First-principles data

Q: What does G0W0 from r2SCAN give for cubic perovskite potassium metatantalate (r²SCAN-relaxed geometry)?
A: The calculated energy gap is 3.89 eV.
In experiments on KTaO3 (Pm-3m), the band gap is 3.6 eV (n-type).

Q: What does r2SCAN+D3 give for HgCr2Se4 in Fd-3m (remark: D3 may have made this false)?
A: The Cr spin magnetic moment m$_s$ is 2.93 μ_B.
Measurements on it find an ordered moment of 3 μB (for Cr, 2 K, saturation magnetization per Cr ion).

Q: What does vdW-DF3-opt2 give for CsTmCdTe3 in Cmcm?
A: The lattice parameter along the a axis is 4.442 angstrom, the b is 16.642 angstrom and the lattice parameter c is 11.643 angstrom.
When it is measured, a = 4.457, b = 16.824, c = 11.696 Å (293 K, diffraction, on the paper's own axes).

Q: What does hybrid DFT (HSE06) give for 2H-molybdenum(IV) selenide?
A: The volume is 23.2 Å³/atom.

Q: What does PBE0 give for K3YF6 in P21/c?
A: The lattice parameter along the a axis is 6.347 angstrom, the b is 6.589 angstrom, the lattice parameter c is 10.999 angstrom and the β angle is 124.34 degrees.
In experiments on it, a = 6.338, b = 6.543 Å (single crystal, single-crystal X-ray diffraction, on the paper's own axes).

Task: estimate the revPBE result for zinc blende indium monophosphide in F$\bar{4}$3m.
Answer: lattice parameter along the a axis 6.001 angstrom
Measurements on it find a = 5.869 Å (zincblende, table headed low temperature).

Q: What does DFT-PBE give for NdPt2 in Fd-3m?
A: The volume is 19.8 Å³/atom.
As measured, it has a volume of 18.98 Å³/atom (diffraction).

Q: What does AM05 give for indium metal in I4/mmm?
A: The single-crystal elastic constant C33 is 51.3 GPa, the single-crystal elastic constant C44 is 7.3 GPa and the single-crystal elastic constant C66 is 6.6 GPa.
When it is measured, the C33 is 45.15 GPa (bct, single crystal, 300 K), the C44 is 6.55 GPa (single crystal, 293 K) and the C66 is 12.07 GPa (single crystal, 300 K).